First-principles data

Q: What does PET-OMat-S (machine-learned potential) give for Sb2 Te1 Y3 (P-3m1)?
A: The lowest optical phonon at the zone centre (negative if imaginary) is 75.28 cm⁻¹.

Q: What does HSE06 give for Cd6 Se1 Te5 (P31m)?
A: The calculated band gap is 1.46 eV.

Q: What does r2SCAN give for Br4 In2 Se1 (I4/mmm) (remark: doubtful)?
A: The electron effective mass is 0.63 electron masses.

Task: estimate the HSE06 result for Zn4Cu intermetallic (I4/mmm) (at the lattice parameters of Pt4Cu).
Answer: lowest optical phonon at the zone centre (negative if imaginary) 62.65 cm⁻¹

Q: What does optB88-vdW give for titanium tantalum silicide (TiTa3Si2) (Fmm2) (ε_biax = +0.5% in the (001) plane)?
A: The density of states within about 0.2 eV of the Fermi level is 0.628 states/eV per atom.

Task: estimate the MACE-MPA-0 (machine-learned potential) result for indium copper gallium oxide (In2CuGa3O6) (C2/m) (ε_biax = -1.5% in the (001) plane) (remark: without LO-TO splitting).
Answer: highest zone-center phonon 608 cm⁻¹

Q: What does vdW-DF-cx give for Rh3NiGa2 intermetallic (P-3m1)?
A: The magnetic moment is 0.15 μB per atom.

Q: What does AM05 give for LaNi2P2 (I4/mmm) (+2% biaxial strain in the (001) plane)?
A: The density of states within about 0.2 eV of the Fermi level is 0.385 states/eV per atom, the energy relative to the unstrained cell is 8.960 meV/atom and the mean in-plane stress, positive in tension is 4.816 GPa.

Q: What does PBEsol give for scandium palladium antimonide (ScPd2Sb) (I4/mmm) (remark: doubtful)?
A: The resistivity from phonons at 300 K (in the basal plane) is 82.39 μΩ cm, the resistivity from phonons at 300 K (along c) is 64.99 μΩ cm, the electron-phonon coupling constant λ is 0.227 and the electrons' mean free path at 300 K is 9.148 nm.

Task: estimate the PBEsol result for MgZnTe2 (Pmn21) (remark: without LO-TO splitting).
Answer: highest zone-center phonon 266 cm⁻¹

Task: estimate the r2SCAN result for Hg2 Li2 Se1 Te1 (C2/m).
Answer: hole mass (harmonic mean over directions) 0.306 m_e

Q: What does r2SCAN give for ordered Zr1.5Ti0.5N (Amm2)?
A: The formation energy is -1.37 eV per atom.

Task: estimate the HSE12s result for zirconium copper germanide (ZrCuGe2) (P4/nmm) (remark: without LO-TO splitting).
Answer: highest zone-center phonon 247 cm⁻¹

Task: estimate the r2SCAN+rVV10 result for ZrMoSe2Te2 (P2/m).
Answer: mean distance from the Mo site to its 6 nearest neighbours 2.725 Å

Task: estimate the PBEsol result for Ir1 P1 S1 (P213).
Answer: static dielectric constant 17.7

When unstrained NbS (P-6m2) is measured, the volume is 15.55 Å³/atom (diffraction).
Task: estimate the HSE06 result for NbS (P-6m2) (+1% biaxial strain in the (10-10) plane).
Answer: volume 15.4 Å³ per atom

Task: estimate the HSE06 result for TaBiV2O10 (Amm2) (on the lattice of TaNbV2O10).
Answer: calculated smallest direct gap 2.562 eV

Q: What does HSE06 give for ordered SnS0.5Te1.5 (P-3m1) (remark: doubtful: it includes the strain energy of another functional's geometry)?
A: The formation energy is 0.00 eV per atom.

Task: estimate the PBEsol result for Mg2AgZn2Hg intermetallic (C2/m).
Answer: transverse speed of sound in a polycrystal 2.174 km/s and elastic Debye temperature 276.1 K

Task: estimate the PBEsol result for Ba3 F1 Ga1 O4 (I4/mcm).
Answer: shear modulus (Hill average) 40.10 GPa, Young's modulus (Hill average) 103.9 GPa, elastic constant C11 117.9 GPa, elastic constant C12 67.12 GPa and elastic constant C13 60.80 GPa

Task: estimate the HSE06 result for SrHfAu2 intermetallic (P4/mmm) (at the lattice parameters of SrHfPd2).
Answer: lowest optical phonon at the zone centre (negative if imaginary) 77.17 cm⁻¹

Task: estimate the rVV10 result for ZnN2F2 (C2/m) (remark: without LO-TO splitting).
Answer: highest zone-center phonon 2323 cm⁻¹

As measured, GaP0.4Sb0.6 (alloy, zinc blende, F-43m) has a band gap of 1.04 eV (film, 300 K, spectroscopic ellipsometry).
Task: estimate the HSEsol result for ordered GaP0.4Sb0.6 (I-4m2) (at the lattice parameters of Al5P2Sb3).
Answer: calculated smallest direct gap 0.748 eV

Q: What does PET-MAD-S 1.6+D3(BJ) (machine-learned potential) give for B1 P1 Si2 (I-42d) (ε_[100] = -1.2%, uniaxial)?
A: The energy relative to the unstrained cell is 0.999 meV/atom and the uniaxial stress, positive in tension is -1.826 GPa.